Simulation summary

r²SCAN run on Au1 V1 (Pmma) finished: V/N = 15 Å3/atom
PET-OMat-S (machine-learned potential) run on In4GaAsSb4 (Imm2), +2.4% biaxial strain in the (001) plane finished: V/N = 35 Å3/atom
vdW-DF3-opt1 run on B1 Mg3 N3 (P4/mmm), under uniaxial strain of +2% in the [001] direction finished: V/N = 11 Å3/atom [experiment: unstrained B1 Mg3 N3 (P63/mmc): volume = 12.46 Å³/atom (diffraction)]
PBEsol run on RbLiCl2 (P4/nmm), +2.4% uniaxial strain along [001] finished: V/N = 26 Å3/atom
r2SCAN+rVV10 run on Mo1 Ni1 O3 (R-3), -1% isotropic strain within the (0001) plane finished: V/N = 10 Å3/atom
optB88-vdW run on Zr4InGa (C2/m) finished: V/N = 22 Å3/atom
HISS+SOC run on BeGaAlTe4 (I-4) finished: V/N = 29 Å3/atom
GFN1-xTB (tight binding) run on C1 Ge3 Si3 Sn1 (Cm) finished: V/N = 20 Å3/atom
r2SCAN+rVV10 run on Nb2 Ru1 Ti2 (R-3m) finished: V/N = 16 Å3/atom
PET-OMat-S (machine-learned potential) run on AlNi4Sb (F-43m) finished: V/N = 13 Å3/atom
SevenNet-l3i5 (machine-learned potential) run on C4 Mo2 Si1 Ti1 (P3m1) (remark: doubtful: it relaxed to a cell whose proportions differ from the given one's by over 8%) finished: V/N = 12 Å3/atom
PBEsol run on Br1 Cl1 H2 K4 (P2/m), +1.5% isotropic strain within the (001) plane finished: V/N = 28 Å3/atom
r²SCAN run on TiNb3W2Al2 (I4mm) finished: V/N = 17 Å3/atom
PBEsol run on CoCuAu8 (Cmmm) (remark: not the ground state) finished: V/N = 16 Å3/atom
rev-vdW-DF2 run on Mo2P3 (P-6m2) finished: V/N = 16 Å3/atom
PET-MAD-S 1.6 (machine-learned potential) run on LaTiCu2Ga (I-4m2) finished: V/N = 19 Å3/atom
optPBE-vdW run on ordered Sc0.25Al0.75N (Amm2) finished: V/N = 12 Å3/atom
PBEsol run on ordered PbSnSe1.5Te0.5 (Pmmm) finished: V/N = 29 Å3/atom
TM run on In4GaP2Sb3 (R3m), +2% biaxial strain in the (0001) plane finished: V/N = 30 Å3/atom
PBEsol run on Hf1 N6 Nb2 Ru3 (P312) finished: V/N = 10 Å3/atom
r2SCAN+SOC run on Sr4SbAs (P4/mmm) finished: V/N = 37 Å3/atom
PBEsol run on WRu2Cu (Fm-3m) finished: V/N = 14 Å3/atom
OFR2 run on Ge4 Pd1 Pt3 Ti4 (P-43m) finished: V/N = 17 Å3/atom
r²SCAN run on Ni1 Si1 Ti1 (P4/nmm) finished: V/N = 13 Å3/atom [experiment: Ni1 Si1 Ti1 (Pnma): volume = 13.19 Å³/atom (diffraction)]